Computed values

hexagonal AlWNb (P-6m2, #187) was studied in GGA-PBE, where its volume equals 16.9 Å³ per atom.
delta-WN (P-6m2) (+1.5% biaxial strain in the (0001) plane) was studied in GGA-PBE, where its volume equals 10.5 Å³ per atom. When unstrained WN (P-6m2) is measured, the volume is 10.23 Å³/atom (diffraction).
Within DFT-LDA, tetragonal NbTaTiC3 (I4mm, #107) (-0.8% (001) biaxial strain) is found to have a density of states within about 0.2 eV of the Fermi level of 0.321 states/eV per atom, an energy relative to the unstrained cell of 3.544 meV/atom and a mean in-plane stress, positive in tension of -6.735 GPa.
rhombohedral FeLa2NaO6 (R-3, #148) was studied in DFT-LDA, where its volume equals 11.7 Å³ per atom.
orthorhombic PbCoLa3O8 (Cmcm, #63) was studied in PBE+U, where its formation energy equals -2.78 eV per atom.
tetragonal ZnSnS2 (P4/mmm, #123) was studied in PET-OMAD-S (machine-learned potential), where its formation energy equals -0.41 eV per atom.
orthorhombic NbVTaCN2 (Amm2, #38) (-1.5% (010) biaxial strain) was studied in PET-OMat-S (machine-learned potential), where its volume equals 10.8 Å³ per atom.
Within WC, rhombohedral Al2PAs (R3m, #160) (+2.4% (0001) biaxial strain) is found to have a volume of 22.4 Å³ per atom.
Within r²SCAN, hexagonal Ru3LaSi2 (P6/mmm, #191) (+4.5% (0001) biaxial strain) is found to have a density of states within about 0.2 eV of the Fermi level of 0.446 states/eV per atom.
TiCoSi (P-62m) (-3% uniaxial strain along [1-100]) was studied in GGA-PBE, where its density of states within about 0.2 eV of the Fermi level equals 0.692 states/eV per atom, its energy relative to the unstrained cell equals 9.237 meV/atom and its uniaxial stress, positive in tension equals -7.638 GPa.
orthorhombic CdSnO2 (Cmc2_1, #36) (1 GPa) was studied in rev-vdW-DF2, where its volume equals 15.1 Å³ per atom.
LuYO3 (P3m1) (on the lattice of LaYO3) was studied in mBJ, where its hole mass (harmonic mean over directions) equals 1.354 m_e.
tetragonal yttrium oxytelluride (I4/mmm, #139) was studied in GGA-PBE, where its volume equals 19.4 Å³ per atom.
Within DFT-LDA, hexagonal VMoS2Se2 (P-6m2, #187) (-1.5% (0001) biaxial strain) is found to have a magnetic moment of 0.06 μB per atom.
orthorhombic Al2WTi (Cmmm, #65) was studied in EAM (force field), where its shear modulus (Hill average) equals 24.56 GPa, its Young's modulus (Hill average) equals 68.86 GPa, its Poisson's ratio (Hill average) equals 0.402, its longitudinal speed of sound in a polycrystal equals 4.690 km/s, its transverse speed of sound in a polycrystal equals 1.898 km/s and its elastic Debye temperature equals 246.9 K.
Within PBE+D3(BJ), hexagonal ReMoTe4 (P-6m2, #187) is found to have a formation energy of -0.03 eV per atom.
rutile vanadium(IV) oxide (P4_2/mnm, #136) (+1% [001] uniaxial strain) was studied in r2SCAN+rVV10, where its magnetic moment equals 0.33 μB per atom.
In2GaBP4 (Pm) was studied in SevenNet-0 (machine-learned potential), where its volume equals 20.4 Å³ per atom.
orthorhombic AlC2N (Pmm2, #25) was studied in GGA-PBEsol, where its lowest optical phonon at the zone centre (negative if imaginary) equals -716.1 cm⁻¹.
Within MS2, trigonal Al2Ni (P-3m1, #164) (+1% (0001) biaxial strain) is found to have a density of states within about 0.2 eV of the Fermi level of 0.406 states/eV per atom, an energy relative to the unstrained cell of 2.154 meV/atom and a mean in-plane stress, positive in tension of 2.374 GPa.
Within MACE-MPA-0 (machine-learned potential), orthorhombic HfTi2CrN4 (Pmmm, #47) (-1% (001) biaxial strain) is found to have an energy relative to the unstrained cell of 2.443 meV/atom and a mean in-plane stress, positive in tension of -4.049 GPa.
Within GLLB-SC, a sheet of CdI2 (+2% biaxial strain in its plane) is found to have an electron effective mass of 0.51 electron masses.
monoclinic Mg3BeO4 (Cm, #8) was studied in GGA-PBE, where its formation energy equals -2.58 eV per atom.
orthorhombic ZrHfN2 (Pmma, #51) was studied in r²SCAN, where its density of states within about 0.2 eV of the Fermi level equals 0.261 states/eV per atom.